DFT results

[r2SCAN] Si: the Si(001) surface with 2 Cl and 2 H added, structure ba6a09: ΔE vs. initial structure = 0.01 eV
[QSGW with the vertex] Li3SbSe4 (P-43m, no. 215): QP energy gap at the vertex-corrected QSGW level = 3.90 eV, minimum vertical gap E_g,dir at the vertex-corrected QSGW level = 3.99 eV
[HSE06] Zr-Pt-Sn compound ZrPtSn (F-43m, no. 216): calculated direct gap E_g^dir = 2.17 eV
[r2SCAN] ScB6S4 (R-3): formation energy = -0.7 eV per atom
[PBE] H2N–Si(CH2)–Si–Cl surface dimer at +1.5% strain: energy cost of strain and steric crowding = 1.05 eV per dimer, electron removal energy = 4.25 eV
[our DFT code (LDA)] diamond (111) with mixed Cl/F/H termination (1/3 ML each) (remark: counted from the hydrogen-terminated face): surface stress change = -3.25 N/m
[r²SCAN+U] Sr6Ni4Ga2O17 (P-6): formation energy = -2.1 eV per atom
[r2SCAN] LiMg6Zn2ScO10 (C2/m): mass density = 4.27 g/cm^3, energy above the lowest-energy combination of other phases = 30 meV atom⁻¹, atomisation energy per atom = 5.09 eV per atom
[r2SCAN] BiBO3 (Pnma, no. 62): average volume per atom = 12 Å³/atom [expt.: BiBO3 (P21/c): volume = 13.07 Å³/atom (diffraction)]
[r2SCAN] YNiGeSi (Cmcm, no. 63): calculated band-gap energy = 0.0 eV
[r2SCAN] palladium thallium phosphide (Pd5TlP) (P4/mmm, no. 123): average volume per atom = 16 Å³/atom
[PBEsol] AlGaP2 on SiGe at −2% strain, cation first: magnitude of the barrier strain = 0.194 %
[r2SCAN] radium barium oxide (RaBaO2) (Fd-3m, no. 227): magnetization M = 0.0 μB per atom
[HSE06 with charged-cell correction] aluminum-doped 4H-SiC with a doping concentration of 10^20.5 cm⁻³, grown at 2200 °C, an anion share of 1 and a hydrogen pressure of 10^−0.5 bar (remark: hydrogen from H2 or its compound with the anion, whichever gives it the lower chemical potential): acceptor ionisation energy = 0.213 eV
[HSE (33% exact exchange) defect and phase energies in mass action] GaP doped to 10^18.1 cm⁻³ with carbon and heat-treated at 500 °C following growth at 1000 °C in 10^−2 bar of hydrogen with the anion chemical potential a fraction 0 of the way from the anion-poor to the anion-rich limit: supersaturation Δμ = 0.915 eV
[r2SCAN] Ni-Pt-Bi compound NiPtBi2 (Pmma, no. 51): mass density = 13.14 g/cm^3, energy above the lowest-energy combination of other phases = 100 meV atom⁻¹, atomisation energy per atom = 3.83 eV per atom, DOS at E_F = 0.52 per eV per atom
[r2SCAN] Ca-Ni-Zn compound CaNi3Zn2 (P6/mmm, no. 191): magnetization M = 0.0 μB per atom
[HSE06] vacancy-ordered double perovskite Rb2PdCl6: formation energy = -1.3 eV per atom
[r2SCAN] H|Si1Ge1|Cl at −1.5% strain with 20×10¹² electrons per cm²: Stark shift of the band gap = -77 meV, capacitance-equivalent oxide thickness = 1.62 nm
[PBE] CsIrPb4 (P4/nbm), (001) surface: workfunction = 1.3 eV
[VASP (HSE06 on PBE+U geometries)] Ba-doped Al12Ga24N36: level position in the gap, E_t − E_VBM = 1.453 eV, capture barrier for holes = 0.458 eV, temperature of the DLTS peak = 728 K, electron capture coefficient (radiative) = 0.121 10⁻¹³ cm³/s
[r2SCAN] ThOsIrP2 (P4/nmm): average volume per atom = 17 Å³/atom
[r²SCAN-D4 geometry with van der Waals radii] −0.25% strained MOF Zn(pyz)2SiF6: limiting pore aperture = 3.41 angstrom
[r²SCAN+rVV10] Na3LiSi2O6 (P21, no. 4): formation energy = -2.6 eV per atom
[r2SCAN] actinium rhodium germanide (AcRhGe) (Pnma, no. 62), (201) slab: surface energy = 0.9 J/m^2
[r²SCAN+rVV10] sodium indium chloride (NaIn2Cl3) (Cmmm, no. 65), (111) slab: surface energy = 0.2 J/m^2
[r2SCAN] titanium aluminum germanide (Ti10Al3Ge3) (P-62m, no. 189): maximum on-site magnetic moment = 0.39 μB, magnetisation μ_0M = 0.00 T, magnitude of the spin polarisation P at the Fermi energy = 0.0 %, magnetic energy difference ΔE = E_other − E_FM (lowest-energy other order) = -10 meV per magnetic atom
[r2SCAN] cobalt copper germanide (Co2CuGe) (P-3m1, no. 164): maximum on-site magnetic moment = 1.64 μB, magnetisation μ_0M = 0.77 T, magnitude of the spin polarisation P at the Fermi energy = 13 %, magnetic energy difference ΔE = E_other − E_FM (lowest-energy other order) = 22 meV per magnetic atom
[our DFT code (PBEsol)] HfO2: monoclinic HfO2 with 1 C and 4 H added, in charge state +2, structure 07bc7d: ΔE vs. initial structure = -0.64 eV
[r2SCAN] calcium copper nitride (CaCuN) (P4/mmm, no. 123): formation energy = -0.6 eV per atom
[PBE] Sc-Mg-Ga compound ScMgGa (P-62m, no. 189), (11-20) slab: surface energy = 1.2 J/m^2
[r²SCAN, against HSE06's band edges] magnesium osmium hydride (Mg2OsH6) (Fm-3m, no. 225), H self-interstitial (H_i): depth of the hydrogen interstitial donor level below the conduction band edge = 1.08 eV, acceptor energy level E_A measured from the top of the valence band = 3.56 eV, deepest defect level measured from the nearest band edge = 1.08 eV